Calculated properties

* Ba2PbSnO6 (P4/mmm): MACE-MPA-0 (machine-learned potential) shear modulus (Hill average) 66.91 GPa, Young's modulus (Hill average) 168.6 GPa
* hexagonal cadmium telluride (CdTe) (P6$_3$/mmc, #194): MACE-MPA-0 (machine-learned potential) shear modulus (Hill average) 9.17 GPa, Young's modulus (Hill average) 25.91 GPa, energy relative to the wurtzite structure 205.5 meV/atom, Poisson's ratio (Hill average) 0.414, longitudinal speed of sound in a polycrystal 3.013 km/s, transverse speed of sound in a polycrystal 1.156 km/s; vs experiment: CdTe (F-43m): shear modulus 14.2 GPa, Young's modulus 38.1 GPa (literature aggregate value), Poisson's ratio 0.4; CdTe (zincblende, F-43m): longitudinal speed of sound 3.35 km/s, transverse speed of sound 1.7 km/s (300 K)
* ω-Ta (P6/mmm): PET-OMat-S (machine-learned potential) shear modulus (Hill average) 38.05 GPa, Young's modulus (Hill average) 106.8 GPa, elastic constant C11 296.8 GPa, elastic constant C12 168.5 GPa, elastic constant C13 68.90 GPa, elastic constant C33 472.3 GPa; vs experiment: Ta (bcc, Im-3m): shear modulus 69.2 GPa (polycrystal, 298 K); Ta (body-centered cubic, Im-3m): Young's modulus 186 GPa (298 K)
* trigonal InAlB$_2$N$_4$ (P3m1, #156): PET-OMat-S (machine-learned potential) shear modulus (Hill average) 49.36 GPa, Young's modulus (Hill average) 137.2 GPa, elastic constant C11 242.0 GPa, elastic constant C12 218.8 GPa, elastic constant C13 97.53 GPa, elastic constant C33 599.1 GPa
* GeSi5 (I-4m2): GGA-PBEsol shear modulus (Hill average) 60.29 GPa, Young's modulus (Hill average) 147.7 GPa, elastic constant C11 177.9 GPa, elastic constant C12 32.19 GPa, elastic constant C13 59.08 GPa
* Sn2SSe3 (P3m1): DFT-LDA shear modulus (Hill average) 21.83 GPa, Young's modulus (Hill average) 55.10 GPa, elastic constant C11 119.8 GPa, elastic constant C12 33.35 GPa, elastic constant C13 21.57 GPa
* trigonal Al$_2$InN$_3$ (P$\bar{3}$m1, #164): GGA-PBEsol shear modulus (Hill average) 154.0 GPa, Young's modulus (Hill average) 377.3 GPa, elastic constant C11 459.4 GPa, elastic constant C12 133.5 GPa, elastic constant C13 85.48 GPa
* rocksalt barium sulfide: GGA-PBE shear modulus (Hill average) 24.85 GPa, Young's modulus (Hill average) 62.13 GPa, elastic constant C11 90.93 GPa, elastic constant C12 16.72 GPa, elastic constant C44 18.90 GPa
* tetragonal In$_2$GaAlAs$_4$ (P$\bar{4}$2m, #111): GGA-PBE shear modulus (Hill average) 30.16 GPa, Young's modulus (Hill average) 75.58 GPa, elastic constant C11 79.17 GPa, elastic constant C12 39.16 GPa, elastic constant C13 36.31 GPa, elastic constant C33 77.49 GPa
* monoclinic PtNi$_3$GeSi$_3$ (Pm, #6): MACE-MPA-0 (machine-learned potential) shear modulus (Hill average) 68.38 GPa, Young's modulus (Hill average) 179.3 GPa
* 3R-tungsten disulfide: GFN1-xTB (tight binding) shear modulus (Hill average) 38.56 GPa, Young's modulus (Hill average) 95.86 GPa, energy relative to the trigonal prismatic (2H) structure -1.11 meV/atom, Poisson's ratio (Hill average) 0.243; vs experiment: WS2 (P63/mmc): Young's modulus 302.4 GPa (monolayer)
* trigonal In$_5$GaAs$_5$Sb (P3m1, #156): r²SCAN shear modulus (Hill average) 27.21 GPa, Young's modulus (Hill average) 70.11 GPa, elastic constant C11 92.46 GPa, elastic constant C12 40.56 GPa, elastic constant C13 28.89 GPa, elastic constant C33 116.1 GPa
* gallium phosphide (GaP): GGA-PBE shear modulus (Hill average) 49.08 GPa, Young's modulus (Hill average) 122.0 GPa, elastic constant C11 125.1 GPa, elastic constant C12 55.86 GPa, elastic constant C44 61.99 GPa, Poisson's ratio (Hill average) 0.242; vs experiment: shear modulus 58 GPa (zincblende, isotropic polycrystal average), Young's modulus 139 GPa (polycrystal, 298 K), C11 140.5 GPa (298 K), C12 62.53 GPa (zincblende, single crystal, 300 K, n-type, 1-8e16 cm-3), C44 70.47 GPa (single crystal, 300 K), Poisson's ratio 0.31 (single crystal)
* orthorhombic Nb$_2$F (Fmmm, #69): PET-MAD-S 1.6 (machine-learned potential) shear modulus (Hill average) 65.26 GPa, Young's modulus (Hill average) 171.7 GPa, Poisson's ratio (Hill average) 0.315, longitudinal speed of sound in a polycrystal 5.830 km/s, transverse speed of sound in a polycrystal 3.028 km/s, elastic Debye temperature 401.0 K
* LaAlS3 (I-4m2), on the lattice of LaAlSe3: PET-OMat-S+D3(BJ) (machine-learned potential) shear modulus (Hill average) 23.40 GPa, Young's modulus (Hill average) 57.54 GPa, elastic constant C11 88.78 GPa, elastic constant C12 22.60 GPa, elastic constant C13 7.43 GPa, elastic constant C33 71.42 GPa
* hexagonal lithium sulfide (Li$_2$S) (P6$_3$/mmc, #194): SevenNet-l3i5 (machine-learned potential) shear modulus (Hill average) 11.45 GPa, Young's modulus (Hill average) 31.41 GPa, Poisson's ratio (Hill average) 0.371, longitudinal speed of sound in a polycrystal 5.612 km/s, transverse speed of sound in a polycrystal 2.539 km/s, elastic Debye temperature 351.1 K
* tetragonal AgSe$_3$ (P4/mmm, #123): PET-OMAD-S (machine-learned potential) shear modulus (Hill average) 10.58 GPa, Young's modulus (Hill average) 29.43 GPa, elastic constant C11 152.6 GPa, elastic constant C12 56.41 GPa, elastic constant C13 19.70 GPa, elastic constant C33 33.02 GPa
* hexagonal indium monotelluride (InTe) (P6$_3$/mmc, #194): PBEsol+D3 shear modulus (Hill average) 15.73 GPa, Young's modulus (Hill average) 40.20 GPa, elastic constant C11 56.85 GPa, elastic constant C12 20.38 GPa, elastic constant C13 16.99 GPa
* monoclinic Mg$_3$Cd$_4$HgS$_8$ (Pm, #6): MACE-MPA-0 (machine-learned potential) shear modulus (Hill average) 15.03 GPa, Young's modulus (Hill average) 41.04 GPa, Poisson's ratio (Hill average) 0.365, longitudinal speed of sound in a polycrystal 4.189 km/s, transverse speed of sound in a polycrystal 1.931 km/s, elastic Debye temperature 220.8 K
* tetragonal KLaZr$_2$O$_6$ (P4/mmm, #123): SevenNet-l3i5 (machine-learned potential) shear modulus (Hill average) 77.46 GPa, Young's modulus (Hill average) 199.1 GPa, elastic constant C11 286.3 GPa, elastic constant C12 68.63 GPa, elastic constant C13 92.12 GPa, elastic constant C33 315.6 GPa
* Sr2ScNbO6 (P4/mmm): SevenNet-l3i5+D3(BJ) (machine-learned potential) shear modulus (Hill average) 82.76 GPa, Young's modulus (Hill average) 210.1 GPa, elastic constant C11 316.8 GPa, elastic constant C12 77.96 GPa, elastic constant C13 72.78 GPa, elastic constant C33 286.0 GPa
* rhombohedral Bi$_3$Sb$_5$ (R3m, #160): GGA-PBEsol shear modulus (Hill average) 23.76 GPa, Young's modulus (Hill average) 60.19 GPa, elastic constant C11 91.82 GPa, elastic constant C12 27.68 GPa, elastic constant C13 28.19 GPa, elastic constant C33 50.30 GPa
* rhombohedral Nb$_3$Ta$_3$Al$_2$ (R32, #155): PET-OMAD-S (machine-learned potential) shear modulus (Hill average) 56.57 GPa, Young's modulus (Hill average) 151.2 GPa, elastic constant C11 225.1 GPa, elastic constant C12 111.4 GPa, elastic constant C13 125.0 GPa, elastic constant C33 211.0 GPa
* orthorhombic TaNb (Cmmm, #65), keeping the TaMo lattice: PET-OMat-S (machine-learned potential) shear modulus (Hill average) 35.58 GPa, Young's modulus (Hill average) 101.7 GPa, Poisson's ratio (Hill average) 0.430, longitudinal speed of sound in a polycrystal 4.632 km/s, transverse speed of sound in a polycrystal 1.627 km/s, elastic Debye temperature 214.4 K; vs experiment: unstrained TaNb (alloy, Im-3m): Debye temperature 260 K (calorimetric, low-temperature specific heat)